Calculated properties

In2Al5GaTe4S4 [Cm], under biaxial strain of +1.2% in the (100) plane by B3LYP -> calculated band gap 1.18 eV
Pb5S2Se2Te [C2/m] by r²SCAN -> volume 29.5 Å³ per atom
Sr2RuAuZn6 [C2/m] by HSE (remark: doubtful) -> density of states within about 0.2 eV of the Fermi level 0.281 states/eV per atom
MgHgTe2 [Pmn21], -1.5% strain applied along the [010] axis by r²SCAN -> hole mass (harmonic mean over directions) 0.412 m_e, energy relative to the unstrained cell 0.956 meV/atom, uniaxial stress, positive in tension -0.589 GPa
TiSnTaS6 [R3], under biaxial strain of +1.6% in the (0001) plane by r²SCAN+D3(BJ) -> density of states within about 0.2 eV of the Fermi level 0.204 states/eV per atom, energy relative to the unstrained cell 5.277 meV/atom, mean in-plane stress, positive in tension 2.453 GPa
Cu2NiMoO6 [R3] by GGA-PBEsol -> density 6.174 g/cm³, mean distance to the nearest neighbour 1.881 Å, lattice constant a 5.043 Å, lattice constant c 13.84 Å, mean distance from the Cu site to its 6 nearest neighbours 2.176 Å
W3S2Se2Te2 [P3m1] by HSE06+D3 -> calculated band gap 1.13 eV
Lu4SnSiS2 [I-4m2] by HSE -> density of states within about 0.2 eV of the Fermi level 0.120 states/eV per atom
Cd3STe2 [Imm2] by DFT-LDA (remark: doubtful: it includes the strain energy of another functional's geometry) -> formation energy -0.42 eV per atom
C2N2S [Pbca], +3% biaxial strain in the (100) plane by PET-OMat-S+D3(BJ) (machine-learned potential) -> volume 17.7 Å³ per atom [expt.: unstrained C2N2S (Pbca): volume = 18.88 Å³/atom (diffraction)]
In4PbGe3Te4 [Pm], under biaxial strain of +2.25% in the (001) plane by BEEF-vdW -> mean in-plane stress, positive in tension 1.338 GPa
K4OBr2 [I4/mmm], +3% strain applied along the [110] axis by GGA-PBEsol (remark: doubtful) -> hole mass (harmonic mean over directions) 1.467 m_e
MnFe3Co3 [Fmm2], +1.2% strain applied along the [010] axis by r²SCAN -> volume 11.7 Å³ per atom
Li2CdGeS3Te [Cm] by MACE-MPA-0 (machine-learned potential) -> bulk modulus 31 GPa
NiAl2 [C2/m], +1.5% biaxial strain in the (100) plane, other dimensions held by r²SCAN -> mean distance to the nearest neighbour 2.485 Å, shortest distance from Ni to its first shell of neighbours 2.455 Å, longest distance from Ni to its first shell of neighbours 2.932 Å
As4Al2NSb5 [Pm] by r²SCAN -> volume 26.4 Å³ per atom